MACE-MPA-0 (machine-learned potential) predicts that YHfIr2Al (I-4m2) (on the lattice of YTiIr2Al) (remark: without LO-TO splitting) has a highest zone-center phonon of 348 cm⁻¹.

GGA-PBEsol gives Cd₃Hg₃Se₅Te (P3m1, #156) ((10-10) in-plane biaxial strain of -1%) (remark: without LO-TO splitting) a highest zone-center phonon of 189 cm⁻¹.

r2SCAN+rVV10 gives InAs (P4/nmm) (remark: without LO-TO splitting) a highest zone-center phonon of 190 cm⁻¹. When InAs (F-43m) is measured, the highest zone-centre phonon is 221.8 cm⁻¹ (polycrystal, 295 K, micro-Raman).

MACE-MPA-0 (machine-learned potential) predicts that Au₃InSb (P-6m2, #187) (remark: without LO-TO splitting) has a highest zone-center phonon of 147 cm⁻¹.